DFT results

[r2SCAN] SrZrO2 (strontium zirconium oxide) (R3m) (remark: doubtful): m_h* (harmonic average over directions) = 1.394 m0
[PBEsol] CaAl2Si2 (calcium aluminum silicide) (P-3m1), (11-20) surface plane, t_film = 8.3 Å: mean NN distance = 2.569 angstrom, separation of the film's two opposite outermost atomic planes = 6.533 angstrom, closest atom–atom distance = 2.449 angstrom
[PBE+D3] GeSi2N4(010) (P21/m), t_film = 5.9 Å (remark: doubtful: it includes the strain energy of another functional's geometry): surface energy per unit area = 2.5 J/m²
[PBEsol] SiSeS, 2D sheet: EA = 3.3 eV
[rev-vdW-DF2] PtNiTe2 (platinum nickel telluride) (R3m), neutral Te vacancy (next to 3 Ni), +1.5% biaxial strain in the (0001) plane, 28-atom supercell: near-Fermi-level density of states (DOS, window half-width ≈ 0.4 eV) = 0.544 states/eV per atom
[r2SCAN] Si7C (P-43m): near-Fermi-level density of states (DOS, window half-width ≈ 0.4 eV) = 0.049 states/eV per atom
[r2SCAN] AlGa2P3 (aluminum gallium phosphide) (I-4m2), neutral Al vacancy, pure-element reservoirs, 30-atom supercell (remark: doubtful: it includes the strain energy of another functional's geometry): E_form = 5.4 eV
[r2SCAN+D3(BJ)] 6R-PbI2 (R-3m), sheet, 1 layer: EA = 3.6 eV
[PBEsol] Ni2Si (Pnma), (100) surface, 9.8 Å film: mean NN distance = 2.289 angstrom, separation of the film's two opposite outermost atomic planes = 9.005 angstrom, closest atom–atom distance = 2.251 angstrom
[PBEsol+D3] SnSSe (C2/m), 2D sheet, 1-layer-thick film: theoretical minimum vertical band gap = 1.166 eV
[PBE] TiFe3Co2 intermetallic (Cmmm), (100) surface plane, t_film = 6.0 Å (remark: doubtful): work function Φ = 4.6 eV
[PBE] Si5GeN8 (Pm), neutral N vacancy (site 7 of 8), calculated in a cell of 42 atoms: mean radial displacement of the defect's first coordination shell (positive outward) = -0.064 angstrom, maximum atomic displacement in the host lattice = 0.165 angstrom
[HSE06] β-stannous telluride: theoretical highest occupied to lowest unoccupied eigenvalue gap = 0.140 eV
[PBE+rVV10L] SrMg2CO, thin (11-20)-oriented layer, film thickness ~8 Å, plane indexed on the ordered lattice: work function Φ = 3.0 eV
[PBEsol] Rh3Al (P63/mmc): near-Fermi-level density of states (DOS, window half-width ≈ 0.4 eV) = 0.988 states/eV per atom
[r2SCAN] In3Ga2As5 (indium gallium arsenide) (Cm), neutral antisite In on the As sublattice (site 5 of 5), pure-element reservoirs, 30-atom supercell: E_form = 2.1 eV
[PBE] CuSn4 intermetallic (Ccce), (110) surface plane, t_film = 5.7 Å: theoretical band gap E_g = 0.0 eV
[PBE+D3(BJ)] BAlN2(11-20) (P3m1), t_film = 4.3 Å: E_vac − E_VBM = 4.9 eV
[PBEsol] defect chalcopyrite CdAl2S4 (I-4): Γ-point frequency of the computational cell's topmost phonon branch = 445.5 1/cm
[r2SCAN] rock-salt GaN (Fm-3m): atomic volume = 9 Å³ per atom [measured: GaN (P63mc): volume = 11.52 Å³/atom (diffraction)]
[LDA] Si4CGe3 (P1): near-Fermi-level density of states (DOS, window half-width ≈ 0.4 eV) = 0.105 states/eV per atom
[PBEsol] Pd3Ir2PtGe3 (palladium iridium platinum germanide) (Pm): near-Fermi-level density of states (DOS, window half-width ≈ 0.4 eV) = 0.523 states/eV per atom, mixing energy relative to PdPtGe and PdIrGe in the Pm structure = -12.89 meV/atom
[WC] Ni6AlSi (nickel aluminum silicide) (P4/mmm): net spin moment = 0.1 μ_B/atom
[PBEsol] TiNi2Al intermetallic (Fm-3m), neutral Ni vacancy, calculated in a cell of 32 atoms: near-Fermi-level density of states (DOS, window half-width ≈ 0.4 eV) = 0.799 states/eV per atom